VRuCoNi in Pmmm, orthorhombic by LDA => formation energy -0.21 eV/atom
Ti4FeAl2O in P-3m1 by GAM (remark: doubtful: it relaxed to a cell whose proportions differ from the given one's by over 8%) => volume 14.3 Å³/atom
Zr4InBi in Cmmm, orthorhombic, +1% isotropic strain within the (100) plane by r²SCAN => longest distance from Zr to its first shell of neighbours 3.356 Å, strain normal to the (100) plane -0.736 %
V3Si (trivanadium silicide) in I-42m, tetragonal by PBEsol => volume 13.0 Å³/atom; vs experimental value: V3Si (Pm-3n): volume = 13.03 Å³/atom (diffraction)
3R β-CuCNS, +1.6% [11-20] uniaxial strain by M11-L => mean electron effective mass 0.55 m_e
MgBeZn4S6 in Cm, monoclinic, +2% [100] uniaxial strain by r²SCAN0 => theoretical smallest direct gap 4.792 eV
Y2ScZn6Al6 in Fmmm, orthorhombic, -1.2% [001] uniaxial strain by HISS => volume 17.8 Å³/atom
YIr2GeP in I4mm by r²SCAN => density of states within about 0.2 eV of the Fermi level 0.332 states/eV per atom
NbSn2S6 in C2/m by N12-SX => theoretical band gap 0.00 eV
Ti5Nb in Amm2, orthorhombic by r²SCAN => density of states within about 0.2 eV of the Fermi level 1.183 states/eV per atom
KLiNb2S6 in R3 by HSE06 => theoretical smallest direct gap 2.118 eV
NiO in Fm-3m, spins ferromagnetic by HSEsol => largest spin moment on one atom 1.708 μB; vs experimental value: NiO (rhombohedrally distorted rocksalt, antiferromagnetic, Fm-3m): ordered moment = 1.9 μB (for Ni, 7.7 K, neutron powder diffraction)
Ti2VSSe5 in P3m1, trigonal, under +4.5% shear between [11-20] and [1-100] by rev-vdW-DF2 => net magnetic moment 0.11 μB/atom
Zn2Cd3Se3Te2 in R3m, rhombohedral by SevenNet-0 (machine-learned potential) => bulk modulus 42 GPa
Ta2Ga in I4/mmm by PBEsol => volume 16.7 Å³/atom
Ag3TlGa2Te6 in I-4, tetragonal by PBEsol => volume 31.3 Å³/atom
AgCo4MnSe8 in F-43m, cubic by PET-OMat-S (machine-learned potential) => bulk modulus 75 GPa
CrSn2O6 in P42/mnm, tetragonal, -2.4% [110] uniaxial strain by r²SCAN => mean transverse strain 0.410 %
ZnTl3AsSe4 in P1, triclinic by PET-MAD-S 1.6+D3(BJ) (machine-learned potential) => bulk modulus 32 GPa
Sc2Pd4ZnIn in C2/m, monoclinic, ordered variant in C2/m by r²SCAN => formation energy -0.84 eV/atom
HfPtVS6 in P-31c, trigonal by r²SCAN+D3(BJ) => density 5.738 g/cm³, mean distance to the nearest neighbour 2.403 Å, lattice constant a 5.953 Å, lattice constant c 11.63 Å
Cd4MnPd5 in P4/mmm by MS-B86bl (remark: not the ground state) => density of states within about 0.2 eV of the Fermi level 0.284 states/eV per atom, spin polarisation near the Fermi level -6.89 %, largest spin moment on one atom 4.089 μB
Sc2IrNi2Pt in P1 by PBEsol => volume 14.9 Å³/atom
InBiNb2O8 in I-4, tetragonal by PBEsol => volume 12.3 Å³/atom
Li4HgP2 in R-3m, rhombohedral by MACE-MPA-0 (machine-learned potential) => elastic constant C44 9.26 GPa, Poisson's ratio (Hill average) 0.276, longitudinal speed of sound in a polycrystal 4.120 km/s, transverse speed of sound in a polycrystal 2.291 km/s, elastic Debye temperature 283.5 K
RbLi2YCl6 in R-3, rhombohedral by r²SCAN => formation energy -2.35 eV/atom
Co2In2SnSb in R3m, rhombohedral by LDA => density of states within about 0.2 eV of the Fermi level 0.727 states/eV per atom
Co4Ga3Ge in R3 by optPBE-vdW => net magnetic moment 0.22 μB/atom
CaTiP2O8 in C2/m, monoclinic by r²SCAN => formation energy -2.97 eV/atom
Co2Al3 in I4/mmm, tetragonal by PBEsol+DMFT => largest lasting moment of a d shell in the paramagnet 0.303 μB, largest instantaneous moment of a d shell 1.335 μB, mass enhancement of the quasiparticles 1.600
KNbS2 in P-6m2, hexagonal by MS2 => volume 20.0 Å³/atom; vs experimental value: KNbS2 (P63/mmc): volume = 19.65 Å³/atom (diffraction)
Ti3C2As in P63/mmc, hexagonal, -3% (10-10) biaxial strain, out-of-plane dimension fixed by HSE06 => theoretical band gap 0.00 eV